Calculated properties

K$_2$PbCuCl$_6$ (Fm-3m, #225) | PBEsol | volume per atom: 26.8 Å^3/atom
NbSTe (R3m, #160) | PBEsol | volume per atom: 22.1 Å^3/atom
LiOH (P4/nmm, #129), under uniaxial strain of -1.5% in the [100] direction | PBE+D3 | volume per atom: 8.4 Å^3/atom; vs observed: unstrained LiOH (P4/nmm): volume = 9.08 Å³/atom (diffraction)
ordered W$_{0.75}$Mo$_{0.25}$O$_3$ (P4, #75), (001) plane strained biaxially by -0.75% | MACE-MPA-0 (machine-learned potential) | volume per atom: 14.2 Å^3/atom
HfNb$_3$O$_8$ (Immm, #71) | MACE-MPA-0 (machine-learned potential) | volume per atom: 12.4 Å^3/atom
TaVN$_2$ (Pmm2, #25) | PBEsol | volume per atom: 9.6 Å^3/atom
Sm-type Li, under uniaxial strain of +2% in the [0001] direction | PBEsol | volume per atom: 20.3 Å^3/atom; vs observed: unstrained Li (R-3m): volume = 21.06 Å³/atom (20 K, diffraction)
Pd3Bi2Se2 (C2/m), +3% biaxial strain in the (010) plane | PBEsol | volume per atom: 22.0 Å^3/atom
VTiC$_2$ (P-6m2, #187) | r²SCAN | volume per atom: 11.2 Å^3/atom
AlGaHfMoO$_8$ (Cm, #8), (010) plane strained biaxially by +2.4% | PBEsol | volume per atom: 12.7 Å^3/atom
ordered W$_{0.5}$Mo$_{0.5}$S$_{1.75}$Te$_{0.25}$ (P3m1, #156), (0001) plane strained biaxially by +2.25% | PET-OMAD-S+D3(BJ) (machine-learned potential) | volume per atom: 17.7 Å^3/atom
ordered InSe$_{0.5}$S$_{0.5}$ (Cm, #8) | PET-OMat-S+D3(BJ) (machine-learned potential) | volume per atom: 27.8 Å^3/atom